Computed values

DFT (r2SCAN) predicts that Pd2Si2U (space group I4/mmm) has a cell volume per atom of 17.2 A^3/atom. In experiments on it, the volume is 17.67 Å³/atom (diffraction).
the study of adsorption in HSE06+D4 (starting from r²SCAN's structures) predicts that a C2Mo5(100) slab (space group C2/c) has an adsorption energy of hydrogen from HSE06 with the D4 dispersion correction of -0.72 eV, an adsorption energy of chlorine from HSE06 with the D4 dispersion correction of -2.18 eV and a hydrogen adsorption energy minus chlorine adsorption energy using HSE06 with the D4 dispersion correction of 1.47 eV.
DFT (r2SCAN) predicts that Ge5Rh3U2 (space group Cmc21) has a surface energy for the energetically favored orientation and termination of 1.00 J m-2 and an electron work function for the energetically most favorable surface orientation and termination of 4.40 eV.
DFT (r2SCAN) predicts that NdCo2Ga3 (space group Cmcm) has a formation energy of -0.43 eV atom⁻¹.
r²SCAN+rVV10 predicts that Bi3OSr5 (space group I4/mcm) has a shear modulus G of 26 GPa and a modulus of elasticity of 62 GPa.
r²SCAN+rVV10 predicts that Ga4SnSb2Te (space group P-4m2) has a cell volume per atom of 29.2 A^3/atom.
r²SCAN+rVV10 gives the (001) surface of CaMgSi (space group Pnma) a surface energy σ of 1.05 J m-2.
HSE06, as a correction to r²SCAN gives the (010) surface of TbMg4O(BO3)3 (space group Cm) (remark: from the mean of two faces 0.9 eV apart; a learned potential puts a cut that couldn't be used 0.34 J/m² lower; the crystal distorts in a learned potential; 4f levels left out) a depth of the HSE06 conduction band minimum below the vacuum level of 2.00 eV and an ionization energy (HSE06) of 7.88 eV.
DFT (r2SCAN) predicts that HfReTi (space group P4/nmm) has a formation energy of -0.26 eV atom⁻¹.
HSE06+D3 predicts that Br24H32N7SbTe4 (space group P-43m) has a calculated minimum direct energy gap of 2.61 eV, a calculated Eg (with SOC) of 2.27 eV, a density ρ of 3.64 g/cm³ and an energy relative to competing phases of 41 meV/atom.
r²SCAN+rVV10 gives the (001) surface of As2O3 (space group P21) a surface energy σ of 0.15 J m-2.
DFT (r2SCAN) gives AsCoOY (space group P4/nmm) a cell volume per atom of 15.3 A^3/atom.
DFT (r2SCAN) predicts that BLaPdPt3 (space group P6/mmm) has a density ρ of 13.94 g/cm³, an energy relative to competing phases of -28 meV/atom, a cohesive energy of 6.08 eV atom⁻¹ and a DOS at the Fermi level of 0.32 per eV per atom.
DFT (r²SCAN) gives CaMnF6 (space group R-3) (start: r²SCAN) an Eg (r2SCAN starting point of G0W0) of 3.54 eV.
r²SCAN+U predicts that a Co7Nb8O48Sr16Y(111) slab (space group Fm-3m) (no spin) has a surface energy σ of 1.70 J m-2.
DFT (r2SCAN) predicts that Nb4O6Sr (space group P4/mmm) has a density ρ of 6.54 g/cm³, an energy relative to competing phases of 5 meV/atom, a cohesive energy of 6.69 eV atom⁻¹ and a DOS at the Fermi level of 0.21 per eV per atom.
DFT (r2SCAN) predicts that the (112) surface of HfMnSi (space group Pnma) has a workfunction of 4.22 eV.
HSE06+D3 gives BeS2Zn (space group R3m) a cell volume per atom of 16.5 A^3/atom.
DFT (r2SCAN) predicts that L10 PtZn (space group P4/mmm) has a formation energy of -0.63 eV atom⁻¹.
B3LYP gives As2CaO8Zr (space group I-4m2) a cell volume per atom of 12.7 A^3/atom.
r²SCAN+rVV10 predicts that Bi7Sb24Se48Ta (space group Cm) (remark: the magnetic order is undecided) has a maximum magnetic moment on an individual atom of 0.92 μ_B, a volume magnetization μ0M of 0.00 T, a magnitude of the spin polarization at the Fermi level of 0.00 % and an energy change from FM to the most stable non-FM ordering of -3 meV per magnetic atom.
DFT (r2SCAN) gives an AlCdSbTe(11-20) slab (space group R3m) an IP of 5.29 eV.
hybrid DFT (HSE06) gives Cs3As5O9 (space group P31m) a calculated energy gap of 4.42 eV.
DFT (r2SCAN) gives AuZnAl (space group Fddd) a formation energy of -0.31 eV atom⁻¹.